How well do first-principles methods describe CsTb2Ag3Te5 (Cmcm)?

Volume: calculated: r2SCAN+rVV10 30.9 Å³/atom | experiment: 31.14 Å³/atom (293 K, diffraction)